{"compound": "1T-PtS2", "method": "rVV10", "K0 [GPa]": 54}
{"compound": "Na2TaNbO6", "space_group": "P4/mmm, no. 123", "method": "r2SCAN", "K0 [GPa]": 206}
{"compound": "Fe3Co10Pt", "space_group": "P3m1", "method": "SevenNet-l3i5 (machine-learned potential)", "K0 [GPa]": 83}
{"compound": "Pt", "space_group": "Fm-3m, no. 225", "method": "MS2", "K0 [GPa]": 293, "measured": "bulk modulus 276.4 GPa (300 K, isothermal, reduced from shock-wave data)"}
{"compound": "TaNbC2", "space_group": "P-6, no. 174", "method": "PET-OMat-S (machine-learned potential)", "K0 [GPa]": 246}
{"compound": "InGaBi2", "space_group": "R-3m, no. 166", "method": "PET-MAD-S 1.6 (machine-learned potential)", "K0 [GPa]": 45}
{"compound": "ZrSe2", "space_group": "P2_1/c, no. 14", "method": "LDA", "K0 [GPa]": 54}
{"compound": "pyrite-type NiAs2", "space_group": "Pa-3", "method": "SevenNet-0 (machine-learned potential)", "K0 [GPa]": 113}
{"compound": "BaSrMn2O6", "space_group": "Fm-3m, no. 225", "method": "MACE-MPA-0 (machine-learned potential)", "remark": "not the ground state", "K0 [GPa]": 103}
{"compound": "Sr2HfZrO6", "space_group": "P4mm", "method": "SevenNet-0 (machine-learned potential)", "K0 [GPa]": 148}
{"compound": "S", "space_group": "P3_221, no. 154", "method": "PBE", "K0 [GPa]": 6, "measured": "S (Fddd): bulk modulus 7.61 GPa (298 K)"}
{"compound": "BiAgO2", "space_group": "R-3m, no. 166", "method": "SevenNet-l3i5 (machine-learned potential)", "K0 [GPa]": 91}
{"compound": "HfZrN2", "space_group": "P-6m2", "method": "PET-OMAD-S (machine-learned potential)", "K0 [GPa]": 236}
{"compound": "Na2PbGeS4", "space_group": "C2/m, no. 12", "method": "PET-OMat-S (machine-learned potential)", "K0 [GPa]": 24}
{"compound": "rock-salt NaI", "method": "PBEsol", "K0 [GPa]": 17, "measured": "bulk modulus 15.1 GPa (rocksalt, 293 K)"}
{"compound": "Ta", "space_group": "Im-3m, no. 229", "system": "under 2 GPa pressure", "method": "PBE", "K0 [GPa]": 205, "measured": "Ta (Im-3m) at ambient pressure: bulk modulus 196 GPa (single crystal, 298 K, ultrasonic pulse superposition)"}
{"compound": "NbP", "space_group": "P-6m2, no. 187", "method": "PET-OMat-S (machine-learned potential)", "K0 [GPa]": 184, "measured": "NbP (I41md): bulk modulus 207 GPa (synchrotron XRD in a diamond anvil cell)"}
{"compound": "Ga3NAs2", "space_group": "P3m1, no. 156", "method": "LDA", "K0 [GPa]": 88}
{"compound": "Sn4S3Se5", "space_group": "Cm, no. 8", "method": "PET-OMAD-S+D3(BJ) (machine-learned potential)", "K0 [GPa]": 42}
{"compound": "Ba2AsVO6", "space_group": "P4/mmm, no. 123", "method": "PET-OMat-S (machine-learned potential)", "K0 [GPa]": 129}
{"compound": "Rh3Ag3Sb2", "space_group": "P4mm", "method": "MACE-MPA-0 (machine-learned potential)", "K0 [GPa]": 108}
{"compound": "Cr3WMo2N6", "space_group": "Cm, no. 8", "method": "SevenNet-l3i5 (machine-learned potential)", "K0 [GPa]": 267}
{"compound": "half-Heusler LuPtBi", "method": "MACE-MPA-0 (machine-learned potential)", "K0 [GPa]": 105}
{"compound": "BiSbSe2Te", "space_group": "R3m", "method": "PET-OMAD-S+D3(BJ) (machine-learned potential)", "K0 [GPa]": 48, "measured": "BiSbSe2Te (alloy, R-3m): bulk modulus 46.5 GPa (high-pressure X-ray diffraction)"}